{"formula": "Al2 Bi1 O6 Sc1", "sg": "P-3m1", "xc": "DFT-PBE", "volume [Å³/atom]": 12}
{"formula": "ordered MnSi0.25Ge0.75", "sg": "R3", "case": "biaxially strained by +1.5% in the (11-20) plane", "xc": "DFT-PBE", "volume [Å³/atom]": 13}
{"formula": "B20 RuGe", "sg": "P213", "case": "at 1.5 GPa", "xc": "DFT-PBE", "remark": "doubtful: the gap is so narrow that the bands may be crossed or inverted", "computed band gap [eV]": 0.1, "experiment": "RuGe (B20 cubic, P213) at ambient pressure: band gap 0.15 eV (ceramic, electrical resistivity)"}
{"formula": "hcp Zn", "xc": "DFT-PBEsol", "mean Fermi velocity [10⁵ m/s]": 14.65}